1. Ga2AlAsSb2 (P3m1), (11-20) surface, 8.5 Å film: r²SCAN CBM depth below vacuum 4.0 eV
2. WSTe (R3m, rhombohedral), free-standing 2D crystal, 2-layer stack: GGA-PBE (remark: doubtful) CBM depth below vacuum 5.7 eV
3. Pb₂SSe(112̄0) slab (P3m1, trigonal), t_film = 7.6 Å: GGA-PBEsol CBM depth below vacuum 3.1 eV
4. LaYO₃(112̄0) slab (P3m1, trigonal), t_film = 5.7 Å: GGA-PBE CBM depth below vacuum 1.4 eV
5. AlGaSeS, sheet: HSE06@PBE (remark: doubtful) CBM depth below vacuum 3.6 eV
6. Ga4Te2SeS (Pm), sheet, 1 layer: HSE06@PBE (remark: doubtful) CBM depth below vacuum 3.8 eV
7. SnGeO₄(100) slab (Cmmm, orthorhombic), t_film = 12.9 Å: PBE0@PBE CBM depth below vacuum 6.7 eV
8. Al₃P₂As(100) slab (Imm2, orthorhombic), t_film = 7.8 Å: PBE+D3 CBM depth below vacuum 4.3 eV
9. AlGa₅As₆(010) slab (Cm, monoclinic), t_film = 12.2 Å: LDA CBM depth below vacuum 4.2 eV
10. Sb2S3 (C2/m), sheet, 3 layers: PBE+D3(BJ) CBM depth below vacuum 4.9 eV
11. B2 RbBr(110) slab, t_film = 8.6 Å: LDA CBM depth below vacuum 1.8 eV
12. wurtzite CdSe(101̄0) slab, t_film = 11.2 Å: GGA-PBEsol CBM depth below vacuum 4.5 eV; vs lab value: CdSe (P63mc): electron affinity = 4.87 eV (photoemission ionisation energy minus band gap)
13. Sb2Se2Te (R3m), sheet, 1 layer: PBE+D3(BJ) (remark: doubtful) CBM depth below vacuum 4.7 eV
14. beta-Si₃N₄(0001) slab (P6₃/m, hexagonal), t_film = 5.9 Å: HSE06@PBE CBM depth below vacuum 3.5 eV; vs lab value: Si3N4 (amorphous): electron affinity = 2.1 eV
15. CdPSe₃ (R3̄, rhombohedral), free-standing 2D crystal, 1-layer: rev-vdW-DF2 CBM depth below vacuum 4.5 eV
16. Sb₂Te₃ (R3̄m, rhombohedral), free-standing 2D crystal, 1-layer: r2SCAN+rVV10 CBM depth below vacuum 4.1 eV